DFT results

compound, space group, case, method, remark, result, expt.
V2S5, Pmmn, -, HSE06+D3, -, volume 25.5 Å³/atom, -
C6H16Al2Cl4N2, P-1, under an applied pressure of 1.5 GPa, rev-vdW-DF2, -, volume 10.3 Å³/atom, -
In4PAs2Sb, I-4, -, PET-OMAD-S (machine-learned potential), -, energy of formation -0.15 eV/atom, -
C1 Cd2 La1 Os2, P4/mmm, -, DFT (LDA), -, energy of formation 0.11 eV/atom, -
Ti2 W1 Zr1, P4/mmm, -, RPA@r2SCAN, -, energy of formation 0.10 eV/atom, -
Cu1 Mg2 O6 Rh1, R3, -, PET-OMat-S (machine-learned potential), -, shear modulus (Hill average) 52.16 GPa; Young's modulus (Hill average) 139.9 GPa; elastic constant C11 237.3 GPa; elastic constant C12 126.5 GPa; elastic constant C13 101.0 GPa; elastic constant C33 197.7 GPa, -
Ge1 Si3, P-4m2, -, DFT-PBEsol, -, elastic Debye temperature 520.5 K, -
In2 O1 Ti6, P-3m1, initial symmetry P-3m1, MS0, -, density of states within about 0.2 eV of the Fermi level 0.954 states/eV per atom, -
Co1 Ga2 Hf1, Cmcm, -, vdW-DF, -, density of states within about 0.2 eV of the Fermi level 0.452 states/eV per atom, -
SeBr3, Cm, -, TASK, doubtful, mean electron mass 1.92 m_e, -
Au2 Br5 K3, I4/mmm, -, DFT-r2SCAN, -, volume 30.2 Å³/atom, -
Ni3 Pd1 Pt2, P3m1, -, r2SCAN+rVV10, -, net moment 0.59 μB/atom, -
Hf1 Sb1 Sc1, P4/nmm, -, DFT-PBEsol, -, bulk modulus 96 GPa, -
Hg5 S1 Se1 Te3, R3m, (0001) in-plane biaxial strain of +1.6%, DFT-r2SCAN, -, volume 33.1 Å³/atom, -
Al2 Ga1 In3 Sb6, Pmm2, -, PET-MAD-S 1.6 (machine-learned potential), -, volume 32.1 Å³/atom, -
Ca1 N4 Sr1, C2, -, DFT-r2SCAN, -, volume 14.0 Å³/atom, -
Ge2 La3 Pt2, Immm, -, HSE03+SOC, -, calculated band gap 0.00 eV, -
Cr1 P1 Pt5, P4/mmm, collinear up-up-down state, v2-sregTM, -, density of states within about 0.4 eV of the Fermi level 0.698 states/eV per atom; spin polarisation near the Fermi level 23.87 %; largest spin moment on one atom 3.058 μB, -
B19 VPt, -, -, DFT (LDA), -, density of states within about 0.2 eV of the Fermi level 0.993 states/eV per atom; mean Fermi velocity 3.120 10⁵ m/s, -
C2 Cr1 N2 Nb3, P3m1, alternating spin-up and spin-down (10-10) planes, DFT-r2SCAN, -, net moment 0.00 μB/atom, -
Hf2TiBi, Cmcm, -, DFT-PBEsol, -, energy of formation -0.12 eV/atom, -
Na2 S4 Si1 Zn1, I-4, under an applied pressure of 2 GPa, PET-MAD-S 1.6 (machine-learned potential), -, volume 20.7 Å³/atom, -
C7H5Br2NO2, P-1, -, rVV10, doubtful, mean electron mass 5.50 m_e, -
Cd2 Gd1, Fd-3m, -, DFT-PBEsol, -, net moment 2.48 μB/atom, -
Cd1 Mg1 Rh8 Sn2 Zn4, I4/mmm, -, DFT-r2SCAN, -, elastic constant C33 249.0 GPa; elastic constant C44 96.02 GPa; Poisson's ratio (Hill average) 0.308; longitudinal speed of sound in a polycrystal 5.211 km/s; transverse speed of sound in a polycrystal 2.744 km/s; elastic Debye temperature 373.4 K, -
Pb3 Ti2, Fdd2, -, mBEEF, -, calculated band gap 0.00 eV, -
C8H8N18O8, P-1, (001) in-plane biaxial strain of +2%, HSE06+D3, -, volume 10.6 Å³/atom, "unstrained C8H8N18O8 (P-1): volume = 10.31 Å³/atom (85 K, diffraction)"
Co2 Mg1, Fd-3m, -, DFT-r2SCAN, -, net moment 1.06 μB/atom, -
Hg2 Mg2 S5 Sn1, R3m, under an applied pressure of 4 GPa, DFT-r2SCAN, -, change in volume -4.733 %, -
Fe1 Mo3, Pm-3n, -, AM05, -, volume 14.2 Å³/atom, -
PtPdAuGa, P4mm, -, DFT (LDA), -, energy of formation -0.43 eV/atom, -
magnesium indium selenide, P-42m, -, HSE06+D3, -, calculated smallest direct gap 2.097 eV; energy relative to the R-3m structure 1.10 meV/atom, -